Simulation summary

HSE06+D3 run on cubic cobalt diselenide (remark: D3 may have made this false) finished: ΔEf = -0.50 eV/atom [lab value: formation enthalpy = -92.5 kJ/mol (298.15 K, from cell measurements at 343 to 431 K, electrochemical cell)]
LAK run on C15 TmPt₂ finished: ΔEf = -1.11 eV/atom
vdW-DF3-opt2 run on full-Heusler Co₂TiSn finished: ΔEf = -0.39 eV/atom [lab value: formation enthalpy = -154 kJ/mol, or -0.398 eV/atom (powder, 298 K, high-temperature direct synthesis calorimetry)]
PBE run on triclinic tungsten oxide tetrafluoride (space group P1̄) (remark: it relaxed far from the starting structure) finished: ΔEf = -2.61 eV/atom [lab value: WOF4 (C2/m): formation enthalpy = -2.4087 eV/atom (298.15 K)]
rVV10 run on cubic BZO (space group Pm3̄m) finished: ΔEf = -3.53 eV/atom [lab value: formation enthalpy = -1780 kJ/mol (298 K, Barin's thermochemical tables)]
vdW-DF2 run on Ga4SnS7 (space group Pc) finished: ΔEf = -0.70 eV/atom
r2SCAN run on body-centered orthorhombic beryllium hydride finished: ΔEf = -0.09 eV/atom [lab value: BeH2 (phase not stated): formation enthalpy = -4.55 kcal/mol (298 K)]
revPBE run on Heusler Ni2HfAl (space group Fm-3m) finished: ΔEf = -0.61 eV/atom [lab value: formation enthalpy = -232.8 kJ/mol (high-temperature direct synthesis calorimetry)]
PBE0 run on wolframite-type indium niobate finished: ΔEf = -2.35 eV/atom
PBEsol run on C15 TaCo₂ (space group Fd3̄m) finished: ΔEf = -0.27 eV/atom
LDA run on tetragonal gold monoiodide (space group P4₂/ncm) finished: ΔEf = 0.04 eV/atom [lab value: formation enthalpy = 0.2 kcal/mol (298 K)]
r2SCAN run on beta-magnesium molybdate (space group C2/m) finished: ΔEf = -2.51 eV/atom [lab value: formation enthalpy = -329.9 kcal/mol, or -2.384 eV/atom (298 K)]
r2SCAN+D4 run on dioptase (CuSiO₃·H₂O) finished: ΔEf = -1.72 eV/atom [lab value: formation enthalpy = -324.8 kcal/mol for CuSiO3(H2O) (dioptase)]
revPBE run on L12 YPd3 (space group Pm-3m) finished: ΔEf = -0.85 eV/atom [lab value: formation enthalpy = -316 kJ/mol, or -0.8188 eV/atom (direct synthesis calorimetry)]
r2SCAN run on scheelite SrWO4 (space group I41/a) finished: ΔEf = -2.87 eV/atom [lab value: formation enthalpy = -398.3 kcal/mol (298 K)]
rVV10 run on Na2O2 (space group P-62m) finished: ΔEf = -1.25 eV/atom [lab value: formation enthalpy = -510.9 kJ/mol (298 K)]